formula, space group, case, observed, theory, volume [Å³ per atom]
Cs2NiRhS4, P2/m, 3 + 3 superlattice, -, GGA-PBEsol, 21.2
TaNbS4, P-6m2, 3 + 3 superlattice, -, rVV10, 19.8
L12 TiZn3, "Pm-3m, #221", -, volume = 15.20 Å³/atom (diffraction), PET-OMat-S (machine-learned potential), 15.1
PdPtSe4, P21/c, 1 + 1 superlattice, -, PET-OMAD-S (machine-learned potential), 19.3
Pt5Pb, "Cmmm, #65", -, -, GGA-PBEsol, 16.2
BaSrCd2Bi2H2, "P21/m, #11", 2/2 SL, -, GGA-PBEsol, 24.1
CaZnP, "C2/m, #12", -, -, r²SCAN, 21.1
ordered YSn0.5Ge0.5, "C2/m, #12", 4/4 SL, -, r²SCAN, 25.1
LaCuAuGaGe, P-4m2, 2 + 2 superlattice, -, r²SCAN, 19.6
PdTeSe, "P-3m1, #164", 4/4 SL, -, r2SCAN+D3(BJ), 22.0
Ti6InSn, P21/m, 2 + 2 superlattice, -, r²SCAN, 18.0
Zr2WAu, "P4/mmm, #123", -, -, SevenNet-l3i5 (machine-learned potential), 19.9
tetragonal BaWO4, -, -, -, PET-OMat-S (machine-learned potential), 17.7
HfTiZnN, P2/c, 2 + 2 superlattice, -, GGA-PBEsol, 13.9
Hf3Zr3Ru4Ir2, "Pmma, #51", 2/2 SL, -, GGA-PBEsol, 16.9
CrMoB, "P4/nbm, #125", 2/2 SL, -, r2SCAN+rVV10, 10.7